First-principles data

AuCuSn8 (C222, orthorhombic) by r²SCAN -> electronic density of states near the Fermi level (within about 0.2 eV) 0.404 states/eV per atom
Co3Pd2Ni2 (R3m), +1.6% biaxial strain in the (0001) plane by r²SCAN -> electronic density of states near the Fermi level (within about 0.2 eV) 0.957 states/eV per atom, spin polarisation near the Fermi level -68.98 %, largest on-site spin moment 2.105 μ_B
PbSiGe2 (P-4m2) by GGA-PBE -> density ρ 5.842 g cm⁻³, mean nearest-neighbour distance 2.548 Å, a 4.209 Å, c-axis length 6.106 Å, mean Pb-site bond distance (CN = 4) 2.718 Å
TiSi (Cmmm, orthorhombic), +0.75% biaxial strain in the (001) plane by GGA-PBEsol -> a 3.658 Å, b lattice parameter 4.137 Å, c-axis length 3.763 Å, density ρ 4.429 g cm⁻³, mean nearest-neighbour distance 2.624 Å, minimum distance from Ti to its nearest neighbors 2.624 Å [measured: unstrained TiSi (Pnma): density = 4.21 g/cm³ (X-ray)]
WMoCuAl5 (P4/mmm, tetragonal), -3% biaxial strain in the (110) plane by GGA-PBE -> calculated Eg 0.00 eV
Ni2In3 (P-3m1) by PET-OMat-S (machine-learned potential) -> heat of formation -0.17 eV/atom [measured: formation enthalpy = -104 kJ/mol (at 298 K)]
half-Heusler TiPtSn, +3% biaxial strain in the (001) plane, other dimensions held by GGA-PBEsol -> mean nearest-neighbour distance 2.718 Å, minimum distance from Ti to its nearest neighbors 2.718 Å, longest Ti bond length in the first coordination shell 2.718 Å
CeLaFe2Ge2 (P4mm) by GGA-PBEsol -> cell volume per atom 19.1 A^3/atom
KSrCO3F (P-6m2, hexagonal), +1.5% uniaxial strain along [0001] by PBE+D3(BJ)-ATM -> frequency of the lowest Γ-point optical mode (negative values denote imaginary frequencies) 76.11 cm^-1, ε∞ (isotropic average) 2.320, static refractive index n(0) averaged over directions 1.523, refractive index difference ne − no -0.119 [measured: unstrained KSrCO3F (P-6m2): size of the birefringence = 0.1049 (at 1064 nm, refractive indices measured at five wavelengths)]
ordered Pt3Sb0.5As0.5 (I4mm, tetragonal) by GGA-PBEsol (remark: doubtful: it includes the strain energy of another functional's geometry) -> heat of formation -0.11 eV/atom
WSe3 (P-421m), -1.6% biaxial strain in the (001) plane by PBE+D3(BJ) -> strain energy 1.252 meV per atom, average in-plane stress (tensile positive) -0.317 GPa
bcc Au by PBE+D3 -> cell volume per atom 17.4 A^3/atom [measured: Au (Fm-3m): volume = 16.96 Å³/atom (diffraction)]
ordered Ge0.625Si0.375 (Cm, monoclinic), -1.5% biaxial strain in the (001) plane by GGA-PBE -> a 26.75 Å, b lattice parameter 3.923 Å, c-axis length 6.922 Å, density ρ 4.219 g cm⁻³, mean nearest-neighbour distance 2.408 Å, minimum distance from Ge to its nearest neighbors 2.400 Å
CoNi (P63/mmc), on the lattice of CoCu by BLYP -> electronic density of states near the Fermi level (within about 0.2 eV) 1.189 states/eV per atom, average electron speed at the Fermi level 3.023 10⁵ m/s, spin polarisation near the Fermi level -73.90 %, largest on-site spin moment 1.728 μ_B [measured: unstrained CoNi (Fm-3m): ordered moment = 1.8 μB (for Co, neutron diffraction)]
antiperovskite Fe3GaC by MACE-MPA-0 (machine-learned potential) -> Hill shear modulus 105.4 GPa, Hill-averaged Young's modulus 273.1 GPa, elastic constant C11 402.5 GPa, elastic constant C12 132.2 GPa, elastic constant C44 89.21 GPa, ν (Hill average) 0.295
Hf2S3Se (P3m1), -3% biaxial strain in the (0001) plane by PBE+D3(BJ) -> cell volume per atom 21.1 A^3/atom
VSiC2 (P6_3mc, hexagonal), on the lattice of WSiC2 by SCAN -> calculated Eg 0.00 eV
3R-CuInO2 by GGA-PBEsol (remark: doubtful) -> harmonic mean of the directional hole effective masses 3.155 m_e
ordered Zr0.5Ti0.5O2 (I-4m2, tetragonal), +2% biaxial strain in the (001) plane by rigid-ion Morse (force field) -> cell volume per atom 13.2 A^3/atom
Sr3AlNbO7 (I4mm, tetragonal), -0.5% biaxial strain in the (001) plane by GGA-PBEsol -> perpendicular strain ε⊥ along the (001) normal 0.527 %
Cs2SnBr3I3 (R3m, rhombohedral), -1% biaxial strain in the (11-20) plane by r²SCAN -> cell volume per atom 41.5 A^3/atom
α-GaPO4 by GGA-PBEsol -> frequency of the lowest Γ-point optical mode (negative values denote imaginary frequencies) 49.15 cm^-1, ε∞ (isotropic average) 2.730, static refractive index n(0) averaged over directions 1.652, refractive index difference ne − no 0.020 [measured: electronic permittivity = 2.57 (optical), refractive index = 1.603 (quartz type, at 589 nm)]
B5AlP4As2 (Cm, monoclinic) by MACE-MPA-0 (machine-learned potential) (remark: without LO-TO splitting) -> highest phonon wavenumber at q = 0 (without LO–TO splitting) 561 cm^-1
ordered Ge1.5Si0.5C (P6_3/mmc, hexagonal) by SevenNet-l3i5 (machine-learned potential) -> cell volume per atom 13.2 A^3/atom